With r2SCAN+D3(BJ), we obtain for monoclinic mercury platinum chloride HgPtCl₆ in C2/m ([001] axis strained uniaxially by -3%) (remark: without LO-TO splitting) a top zone-centre optical mode of 340 cm^-1.
Calculations on CuIn4AlS8 in P-42m with PET-OMat-S (machine-learned potential) (remark: without LO-TO splitting) yield a top zone-centre optical mode of 427 cm^-1.
Calculations on β-silver aluminate (biaxially strained by -3.6% in the (001) plane) with r²SCAN (remark: without LO-TO splitting) yield a top zone-centre optical mode of 882 cm^-1. Experiment gives unstrained AgAlO2 (3-layer polytype, R-3m) a highest zone-centre phonon of 711 cm⁻¹ (powder, Raman).
With PET-MAD-S 1.6+D3(BJ) (machine-learned potential), we obtain for orthorhombic gallium aluminum arsenide Ga₂AlAs₃ in C222 (remark: without LO-TO splitting) a top zone-centre optical mode of 368 cm^-1.
Calculations on Ba2HfTiRh2Sb4 in C222 with r²SCAN (remark: without LO-TO splitting) yield a top zone-centre optical mode of 274 cm^-1.
Calculations on TaRh in P4/mmm with SG4 (remark: without LO-TO splitting) yield a top zone-centre optical mode of 202 cm^-1.
With HSE, we obtain for VWPd2 in Cmmm (remark: without LO-TO splitting) a top zone-centre optical mode of 260 cm^-1.
Calculations on rhombohedral lead cadmium selenide PbCdSe₂ in R3m with MACE-MPA-0 (machine-learned potential) (remark: without LO-TO splitting) yield a top zone-centre optical mode of 173 cm^-1.
With HSE, we obtain for orthorhombic Ti₂Fe intermetallic in Cmcm (remark: without LO-TO splitting) a top zone-centre optical mode of 302 cm^-1.
Calculations on cubic AgCuAl₆ intermetallic in Fm3̄m with HSE03 (remark: without LO-TO splitting) yield a top zone-centre optical mode of 341 cm^-1.
With PET-MAD-S 1.6 (machine-learned potential), we obtain for orthorhombic Pd₉AlIn₂ intermetallic in Immm (biaxially strained by +0.8% in the (001) plane) (remark: without LO-TO splitting) a top zone-centre optical mode of 231 cm^-1.
Calculations on Mg3Mn3Se4Te2 in P3m1 with r²SCAN (remark: not the ground state; without LO-TO splitting) yield a top zone-centre optical mode of 308 cm^-1.
With GGA-PBEsol, we obtain for hexagonal lithium tin arsenide LiSnAs in P6₃mc (remark: without LO-TO splitting) a top zone-centre optical mode of 267 cm^-1.
Calculations on triclinic Cd₂SiGePAs₃ in P1 with GGA-PBEsol (remark: without LO-TO splitting) yield a top zone-centre optical mode of 436 cm^-1.
Calculations on rhombohedral lithium gold indium chloride Li₂AuInCl₆ in R3 with r²SCAN (remark: without LO-TO splitting) yield a top zone-centre optical mode of 277 cm^-1.
With r²SCAN, we obtain for hexagonal barium arsenide BaAs in P6̄m2 (remark: without LO-TO splitting) a top zone-centre optical mode of 191 cm^-1.
Calculations on Sn2TiSiO6 in R3 with r2SCAN+rVV10 (remark: without LO-TO splitting) yield a top zone-centre optical mode of 741 cm^-1.
Calculations on monoclinic ordered AlP₀.₈Sb₀.₂ in Cm (cell parameters taken from Ga₅P₄Sb) with HSE (remark: without LO-TO splitting) yield a top zone-centre optical mode of 444 cm^-1.
With PET-OMat-S (machine-learned potential), we obtain for NiAs-type SnCu in P6₃/mmc (remark: without LO-TO splitting) a top zone-centre optical mode of 206 cm^-1.
Calculations on tetragonal MgAuZn₂ intermetallic in I4̄m2 with PET-OMat-S (machine-learned potential) (remark: without LO-TO splitting) yield a top zone-centre optical mode of 247 cm^-1.
Calculations on tetragonal cesium zinc fluoride Cs₂ZnF₄ in I4/mmm with PET-MAD-S 1.6 (machine-learned potential) (remark: without LO-TO splitting) yield a top zone-centre optical mode of 387 cm^-1.
Calculations on tetragonal CaMgAu₂Ga intermetallic in I4̄m2 with BEEF-vdW (remark: without LO-TO splitting) yield a top zone-centre optical mode of 244 cm^-1.
With r²SCAN, we obtain for orthorhombic cesium rubidium potassium fluoride CsRb₂KF₄ in Imm2 (remark: without LO-TO splitting) a top zone-centre optical mode of 303 cm^-1.
Calculations on cubic BaZn₄La intermetallic in F4̄3m with HSE (remark: without LO-TO splitting) yield a top zone-centre optical mode of 130 cm^-1.
With r2SCAN+D3(BJ), we obtain for hexagonal ordered GaTe₀.₅S₀.₅ in P6₃mc (remark: without LO-TO splitting) a top zone-centre optical mode of 314 cm^-1.
With MACE-MPA-0 (machine-learned potential), we obtain for monoclinic GaAl₃P₃As in Pm (remark: without LO-TO splitting) a top zone-centre optical mode of 398 cm^-1.
With GGA-PBEsol, we obtain for orthorhombic tantala in Cmmm ([001], [100] shear strain component = +4.5%) (remark: without LO-TO splitting) a top zone-centre optical mode of 855 cm^-1.
Calculations on rhombohedral BaB₂GeO₆ in R3̄ ([0001] axis strained uniaxially by +1.5%) with r2SCAN+D3(BJ) (remark: without LO-TO splitting) yield a top zone-centre optical mode of 1245 cm^-1.
Calculations on herzenbergite (tin monosulfide) ([001] axis strained uniaxially by -1%) with r²SCAN (remark: without LO-TO splitting) yield a top zone-centre optical mode of 295 cm^-1.
With SevenNet-l3i5 (machine-learned potential), we obtain for tetragonal RuNiCuAl₂ intermetallic in I4mm (remark: without LO-TO splitting) a top zone-centre optical mode of 379 cm^-1.
Calculations on Sn2CSi5 in Cmm2 with GGA-PBEsol (remark: without LO-TO splitting) yield a top zone-centre optical mode of 571 cm^-1.
With PET-OMat-S (machine-learned potential), we obtain for monteponite (cadmium oxide) ([001] axis strained uniaxially by -1.6%) (remark: without LO-TO splitting) a top zone-centre optical mode of 275 cm^-1. As measured, unstrained CdO (rocksalt, Fm-3m) has a highest zone-centre phonon of 262 cm⁻¹ (infrared measurements).